Computed values

rock-salt lithium chloride by WC → hole mass (harmonic mean over directions) 1.107 m_e
MoGeSi in P4/nmm by PET-OMat-S (machine-learned potential) → elastic constant C44 140.1 GPa, Poisson's ratio (Hill average) 0.186, longitudinal speed of sound in a polycrystal 6.762 km/s, transverse speed of sound in a polycrystal 4.199 km/s, elastic Debye temperature 565.4 K
TiVC2 in R-3m by PET-OMat-S (machine-learned potential) → energy of formation -0.69 eV per atom
ScAlAs$_2$ in P$\bar{4}$m2 by LDA → mean electron mass 0.46 electron masses
Ti3Al in P63/mmc, at 3 GPa by PET-OMAD-S (machine-learned potential) → volume 15.7 Å³ per atom [lab value: Ti3Al (P63/mmc) at ambient pressure: volume 16.72 Å³/atom (300 K, diffraction)]
tantalum phosphide (TaP) in P$\bar{6}$m2 by r²SCAN → resistivity times mean free path, ρλ (along c) 37.35 10⁻¹⁶ Ω m²
In$_2$AlPAs$_2$ in I$\bar{4}$m2 by SevenNet-0 (machine-learned potential) → lowest optical phonon at the zone centre (negative if imaginary) 68.09 cm⁻¹
D022 VPt3 in I4/mmm by GGA-PBEsol → density 18.34 g/cm³, mean distance to the nearest neighbour 2.718 Å, lattice constant a 3.844 Å, lattice constant c 7.800 Å, mean distance from the Pt site to its 12 nearest neighbours 2.731 Å [lab value: a = 3.861, c = 7.824 Å (diffraction)]
Mg$_2$AgAuSb$_2$ in P$\bar{4}$m2 by LDA → density of states within about 0.4 eV of the Fermi level 0.149 states/eV per atom, energy of mixing from MgAgSb and MgAuSb in the F-43m structure 1.013 meV/atom
hexagonal close-packed silver by GGA-PBE (remark: without LO-TO splitting) → top optical phonon 157 cm⁻¹
TaWTiRu in F$\bar{4}$3m by GGA-PBEsol (remark: without LO-TO splitting) → top optical phonon 290 cm⁻¹
rutile tin dioxide by rev-vdW-DF2 → volume 12.7 Å³ per atom [lab value: volume 11.92 Å³/atom (diffraction)]
SnPbTe$_2$ in P4/mmm by WC (remark: doubtful: it includes the strain energy of another functional's geometry) → energy of mixing from PbTe and SnTe in the Fm-3m structure 6.845 meV/atom
CdBeSSe in P3m1 by GGA-PBEsol → bulk modulus 66 GPa
GeSiC$_2$ in P$\bar{6}$m2, -3% strain applied along the [1$\bar{1}$00] axis by PBE+D3 → energy relative to the unstrained cell 18.07 meV/atom, uniaxial stress, positive in tension -12.11 GPa
Na$_2$HgO$_2$ in I4/mmm, at a pressure of 2.5 GPa by rev-vdW-DF2 → volume 14.8 Å³ per atom [lab value: Na2HgO2 (I4/mmm) at ambient pressure: volume 15.58 Å³/atom (diffraction)]
Na2Te in Fm-3m, -1.6% biaxial strain in the (001) plane by GGA-PBE → mean electron mass 0.22 electron masses
zinc-blende ZnSe in F-43m, +1% biaxial strain in the (001) plane by GW (G0W0 from PBE) → theoretical band gap 2.29 eV [lab value: unstrained ZnSe (F-43m): band gap 2.8 eV (bulk)]
Nb$_2$Si in P$\bar{3}$m1 by r²SCAN → volume 17.7 Å³ per atom
AlWMoNi in F$\bar{4}$3m by r²SCAN → elastic Debye temperature 367.2 K
rock-salt calcium sulfide by GGA-PBEsol → mean electron mass 0.40 electron masses
cubic mercury telluride in F$\bar{4}$3m by PBEsol+D3(BJ) → volume 33.2 Å³ per atom [lab value: volume 33.50 Å³/atom (diffraction)]
rock-salt lanthanum monotelluride in Fm$\bar{3}$m by r²SCAN → volume 34.3 Å³ per atom [lab value: volume 32.91 Å³/atom (diffraction)]
rock-salt tantalum carbide by GGA-PBE → volume 11.2 Å³ per atom [lab value: volume 11.04 Å³/atom (diffraction)]